Computed values

r2SCAN run on cubic perovskite strontium ferrate(IV) (Pm-3m) finished: elongation of the equilibrium shape = 1, flatness of the equilibrium shape = 1, mean surface energy of the equilibrium shape = 1.052 J/m², formation energy of a 5 nm particle = -2.188 eV per atom, sphericity of the equilibrium shape = 0.95
r2SCAN+rVV10 run on InSbS3 (Pnma) finished: shear modulus = 19 GPa, Young's modulus = 49 GPa
r2SCAN run on YPtSi (Pnma) finished: bulk modulus = 140 GPa
r2SCAN run on LaCuGa2 (Cmcm) finished: net moment = 0.00 μB/atom
r2SCAN run on Tm2NiAs2 (P63/mmc) finished: energy of formation = -1.40 eV/atom
the study of adsorption in HSE06 (starting from r2SCAN's structures) run on Ti3Ni5(110) surface (P4/mmm) finished: adsorption energy of OH by HSE06 = -1.98 eV, adsorption energy of Cl by HSE06 = -2.33 eV, adsorption energy of Cl less that of OH by HSE06 = -0.35 eV
r2SCAN run on Mg5Rh14B10(111) surface (Fmmm) finished: surface energy = 1.80 J/m2
HSE06 run on Pb3Ti2O7 (I4/mmm) finished: computed band gap = 2.59 eV
r2SCAN run on elpasolite Rb2NaYF6 finished: energy of formation = -3.58 eV/atom
r2SCAN run on CsFe2S3 (Cmcm) finished: volume = 26.2 Å³/atom; vs expt.: volume = 25.18 Å³/atom (diffraction)
r2SCAN+rVV10 run on Ca4N2S(001) surface (I41/amd) finished: ionization energy = 3.15 eV
r2SCAN run on ScHf4N4 (I4/m), dilute Co solute finished: heat of solution of Co = 1.98 eV, heat of solution of Co at saturation = 2.45 eV, change of volume by one atom of Co = -3.6 Å³
r2SCAN+rVV10 run on Sr3Zn4Sn4 (Immm) finished: energy of formation = -0.51 eV/atom
r2SCAN run on Fe5Ir4 (I4/mmm), dilute Nb impurity finished: heat of solution of Nb = -0.83 eV, heat of solution of Nb at saturation = 1.06 eV, change of volume by one atom of Nb = 6.1 Å³
r2SCAN run on Mg4CuIn3 (P4/mmm) finished: net moment = 0.00 μB/atom
HSE06 run on TiWO5 (C2/c) finished: computed least direct gap = 3.96 eV, computed band gap with spin-orbit coupling = 3.96 eV, density = 4.80 g/cm³, energy above competing phases = 98 meV/atom
r2SCAN+rVV10 run on ordered InTe0.5S2.5(2-21) surface (P1) finished: surface energy = 0.36 J/m2
r2SCANh run on Ca7Pd8ScTe8O48 (P1) finished: computed band gap = 1.62 eV
r2SCAN run on RuTaO4 (I41md) finished: shear modulus = 99 GPa, Young's modulus = 264 GPa
r2SCAN run on CaMgCu4(110) surface (F-43m) finished: work function = 3.57 eV
r2SCAN run on Ru2Ge3 (P-4c2), interstitial C finished: binding energy of one added C atom = -4.01 eV, volume that one added C atom takes up = 10.9 Å³, change of the cell's net moment with one C atom added = 0.00 μB
r2SCAN run on CeCo2GeC (Cmcm) finished: volume = 14.0 Å³/atom
r2SCAN+rVV10 run on AgCu2SbTe4 (I-42m) finished: computed band gap = 0.00 eV
r2SCAN run on Sc8Sb4Se3 (C2/m) finished: density = 4.97 g/cm³, energy above competing phases = 135 meV/atom, cohesive energy = 4.56 eV/atom, states at Fermi level = 0.57 per eV per atom